Simulation summary

When Hg2Mn2S3Te (space group Pm, #6) is calculated with DFT-PBEsol, the calculated band gap is 0.00 eV.

We ran DFT-HSE06 on In4AlPAs4 (space group Imm2, #44) and found that its volume is 26.7 Å³ per atom.

When Sb2Se2Te (space group R3m, #160) (-2% uniaxial strain along [0001]) is calculated with optB86b-vdW, the volume is 28.5 Å³ per atom. Experiment gives unstrained Sb2Se2Te (R3m) a volume of 28.79 Å³/atom (diffraction).

We ran PET-MAD-S 1.6 (machine-learned potential) on BaAu2GaGe (space group I-4m2, #119) and found that its energy of formation is -0.58 eV per atom.

We ran DFT-r2SCAN on KBrCl2 (space group R-3m, #166) (+3% shear strain between [1-100] and [0001]) and found that its lowest optical phonon at the zone centre (negative if imaginary) is 82.16 cm⁻¹, its mean electronic relative permittivity is 2.509 and its long-wavelength refractive index (mean over directions) is 1.584.

We ran r2SCAN+D3(BJ) on BiF3 (space group Cmcm, #63) and found that its lowest optical phonon at the zone centre (negative if imaginary) is 33.84 cm⁻¹.

We ran DFT-r2SCAN on Ge3Si (space group P-3m1) and found that its calculated smallest direct gap is 0.573 eV.

When hexagonal PdTe (-0.5% biaxial strain in the (0001) plane) is calculated with DFT-HSE06, the calculated band gap is 0.00 eV. In the lab, unstrained PdTe (NiAs type, P63/mmc) shows a band gap of 0 eV (a metal, no gap).

We ran DFT-PBEsol on Ba2SnPbO6 (space group R3, #146) and found that its energy of formation is -1.98 eV per atom.

We ran HSE12 on Ti3ZnGa3Ge2 (space group P-62m, #189) and found that its calculated band gap is 0.00 eV.

We ran DFT-r2SCAN on LaCeIr2Ga6 (space group Amm2, #38) (+2% biaxial strain in the (001) plane, other dimensions held) and found that its lowest optical phonon at the zone centre (negative if imaginary) is 48.33 cm⁻¹.

When Cd5OSe4 (space group I-4m2, #119) is calculated with DFT-r2SCAN, the volume is 25.6 Å³ per atom.

We ran DFT-r2SCAN on AgScSO5 (space group C2/c, #15) and found that its lowest optical phonon at the zone centre (negative if imaginary) is -31.96 cm⁻¹, its mean electronic relative permittivity is 3.427 and its long-wavelength refractive index (mean over directions) is 1.851.

We ran DFT (LDA) on LiCu3 (space group Pm-3m, #221) and found that its volume is 10.9 Å³ per atom.

We ran SevenNet-l3i5+D3(BJ) (machine-learned potential) on H8N2IBr (space group P4mm, #99) and found that its highest zone-centre vibration of the computed cell is 3109 cm⁻¹ and its energy of mixing from H4NI and H4NBr in the P4/nmm structure is 2.884 meV/atom.

When Ti2Ru (space group P4/mmm, #123) is calculated with DFT-PBEsol, the resistivity from phonons at 300 K (in the basal plane) is 34.09 μΩ cm, the resistivity from phonons at 300 K (along c) is 65.56 μΩ cm, the electron-phonon coupling constant λ is 0.760 and the electrons' mean free path at 300 K is 3.502 nm.